First-principles data

compound & space group & case & functional & remark & top zone-centre optical mode [cm^-1] & observed \\
\hline
Zn$_5$S$_2$Se$_2$Te & I$\bar{4}$m2, tetragonal & - & DFT-PBEsol & without LO-TO splitting & 302 & - \\
rock-salt YN & Fm-3m & - & DFT (r2SCAN) & without LO-TO splitting & 205 & - \\
CdZnSSe & Pmm2, orthorhombic & +2.25% equibiaxial strain in (100) & MACE-MPA-0 (machine-learned potential) & without LO-TO splitting & 242 & - \\
ε-FeSi & P213 & at 12 GPa & PET-OMAD-S (machine-learned potential) & without LO-TO splitting & 504 & FeSi (cubic B20, P213) at ambient pressure: highest zone-centre phonon 436 cm⁻¹ (Raman scattering) \\
rock salt VC & Fm$\bar{3}$m, cubic & +1.6% equibiaxial strain in (001) & PET-MAD-S 1.6 (machine-learned potential) & without LO-TO splitting & 507 & - \\
cubic perovskite CsCdF3 & Pm-3m & - & DFT-PBE & without LO-TO splitting & 334 & - \\
nickeline (NiAs) & - & -1% equibiaxial strain in (10$\bar{1}$0) & DFT-PBEsol & without LO-TO splitting & 312 & - \\
Zr$_2$N$_2$S & P6$_3$/mmc, hexagonal & - & DFT-PBEsol & without LO-TO splitting & 630 & - \\
yttrium titanium oxide (YTiO$_3$) & R$\bar{3}$c, rhombohedral & - & SevenNet-l3i5 (machine-learned potential) & without LO-TO splitting & 517 & YTiO3 (Pnma): highest zone-centre phonon 650 cm⁻¹ (single crystal, 80 K, polarized Raman scattering) \\
magnesium zinc oxide (Mg$_3$ZnO$_4$) & Cmmm, orthorhombic & uniaxial [010] strain of -0.8% & rigid-ion Morse (force field) & without LO-TO splitting & 708 & - \\
HfSeTe & - & sheet & DFT-PBE & without LO-TO splitting & 203 & - \\
CdZnW2O8 & P2 & - & PET-OMat-S (machine-learned potential) & without LO-TO splitting & 836 & - \\
magnesium beryllium arsenide (MgBe$_2$As$_2$) & P$\bar{3}$m1, trigonal & - & r2SCAN+D4 & without LO-TO splitting & 492 & - \\
HfSSe & - & 2D sheet, +1.6% uniaxial strain along the shortest lattice vector & MACE-MPA-0 (machine-learned potential) & without LO-TO splitting & 287 & - \\
MgSnN2 & P3m1 & - & SevenNet-l3i5 (machine-learned potential) & without LO-TO splitting & 600 & - \\
GeTiO3 & Pm-3m & - & vdW-DF-cx & without LO-TO splitting & 581 & - \\